[PET-MAD-S 1.6 (machine-learned potential)] B5AlN6 (R3), uniaxial ε_[0001] = +2%, ε⊥ = 0: E_strained − E_unstrained = 5.600 meV/atom, σ_uniaxial (tensile > 0) = 13.33 GPa
[GGA-PBE] ZrHfO4 (I-4m2), on the lattice of ZrTiO4: static dielectric constant ε0 = 12.9 [experimental value: Hf0.5Zr0.5O2 (ferroelectric orthorhombic, Pca21): static permittivity = 40 (film, 10 nm, C-V measurement)]
[GGA-PBE] copper monotelluride (CuTe), 2D form, +4.5% in-plane biaxial strain: softest optical mode frequency at q = 0 (negative if unstable) = 67.30 1/cm
[GGA-PBEsol] NiIr3Ge2Si2 (Pm): formation energy from the elements = -0.55 eV atom⁻¹